First-principles data

compound, space group, case, experimental value, method, remark, result
Ba2Ni2Ga, R-3m, -, -, r2SCAN+rVV10, -, lowest E_f (antisite pair) 0.58 eV
trigonal lithium europium silver phosphide (LiEuAg2P2), "P-3m1, No. 164", -, -, DFT (r2SCAN), -, largest atomic magnetic moment 6.62 μ_B; magnetization 0.00 T; absolute value of the spin polarization at E_F 0.00 %; energy of the lowest non-ferromagnetic order relative to the ferromagnetic state -8 meV per magnetic atom
Fe3Ni, P4/mmm, -, -, DFT (r2SCAN), -, largest atomic magnetic moment 3.02 μ_B; magnetization 2.33 T; absolute value of the spin polarization at E_F 51 %; energy of the lowest non-ferromagnetic order relative to the ferromagnetic state 150 meV per magnetic atom
tetragonal zirconium germanide (Zr3Ge), "P4_2/n, No. 86", -, -, DFT (LDA), -, cell volume per atom 19.9 Å^3/atom
tetragonal magnesium mercury zinc sulfide (MgHgZn2S4), "I-42m, No. 121", -, -, DFT (r2SCAN), -, calculated bandgap 2.06 eV
rock-salt MgSe(100) slab, "Fm-3m, No. 225", -, -, "DD-RSH-CAM, as a correction to r2SCAN", -, DD-RSH-CAM ionization potential 5.95 eV; EA (DD-RSH-CAM) 2.85 eV
NaTi2(AsO4)3, R-3c, "neutral O vacancy, O-rich", -, DFT (r2SCAN), -, formation energy E_f 2.28 eV
monoclinic Li2 S3 Te1, "P2_1/c, No. 14", -, "band gap = 1.95 eV (powder, diffuse reflectance)", hybrid DFT (HSE06), -, calculated smallest valence-to-conduction band separation at the same k-point 1.65 eV
triclinic zirconium titanium oxide (ZrTi2O6), "P1, No. 1", -, -, r2SCAN+U, -, weight fraction released as O2 in the first step 3.8 %
tetragonal potassium magnesium antimonide (KMgSb), "P4/nmm, No. 129", -, -, DD-r2SCANH with spin-orbit coupling, -, minimum direct energy gap less the fundamental gap with the dielectric-dependent hybrid DD-r²SCANH 0.01 eV
AlB2-type HfB2(10-11) slab, "P6/mmm, No. 191", -, -, RPBE, -, RPBE adsorption energy of O -2.17 eV
Nb3Ge2, P4/mbm, neutral Nb vacancy, -, DFT (r2SCAN), -, change in net magnetic moment per vacancy 0.00 μ_B
kesterite Ag2ZnGeS4, -, -, -, DFT (r2SCAN), -, lowest E_f (antisite pair) 0.57 eV
monoclinic hafnium arsenide (Hf7As4), "C2/m, No. 12", N in an interstitial position, -, DFT (r2SCAN), -, E_bind (single N interstitial) 2.14 eV; volume occupied by a single inserted N atom 3.7 Å³; change in total magnetization of the cell upon insertion of one N atom -0.75 μ_B
Sc2PtSi, Fm-3m, -, -, DFT (r2SCAN), -, E_f -0.90 eV/atom
orthorhombic calcium yttrium silicide (CaYSi2), "Amm2, No. 38", -, -, DFT (r2SCAN), -, cell volume per atom 22.5 Å^3/atom
triclinic gallium chromium tantalum fluoride (Ga8CrTa7F48), "P1, No. 1", -, -, DFT (r2SCAN), -, E_f -3.00 eV/atom
monoclinic manganese tantalum oxide (MnTaO4), "P2/c, No. 13", "ion: O, by: vacancy, directions: 1", -, "a search for hops corrected in HSE06 (with a learned potential, which alone relaxed some or all structures)", here with no correction for the supercell's size, E_m(V_O) along the lowest-barrier path (HSE06) 1.10 eV
tetragonal potassium titanium oxide (KTi6O12), "I4/m, No. 87", -, -, DFT (r2SCAN), -, cell volume per atom 12.1 Å^3/atom
W2P3, C2/m, -, -, DFT (r2SCAN), -, elongation of the equilibrium crystal shape 1.05; flatness of the equilibrium crystal shape 1.301; area fraction of the dominant facet family in the Wulff shape 41 %; area-weighted mean surface energy from the Wulff construction 1.40 J/m²; 5 nm particle formation energy -0.212 eV/atom; particle sphericity from the Wulff construction 0.88
ε-FeSi, P213, no spin, FeSi (P213): density = 6.1 g/cm³, DFT (r2SCAN), -, ρ 6.54 g cm⁻³; atomization energy per atom 4.94 eV/atom
monoclinic niobium carbide (Nb5C2), "C2/c, No. 15", dilute Cl dopant, -, DFT (r2SCAN), -, ΔH_sol(Cl on C site) 0.08 eV; E_sol(Cl_C) at the solubility limit 2.29 eV; volume change per Cl atom substituting for C 9.2 Å³
monoclinic scandium hafnium nitride (Sc5HfN6), "C2/m, No. 12", (131) face, -, DFT (r2SCAN), -, r2SCAN energy change on adsorption of H2 without dissociation -0.09 eV
cubic PrYMg4 intermetallic, "F-43m, No. 216", -, -, DFT (r2SCAN), -, ρ 3.38 g cm⁻³; energy above the convex hull of competing phases 20 meV atom⁻¹; Fermi-level density of states 1.08 per eV per atom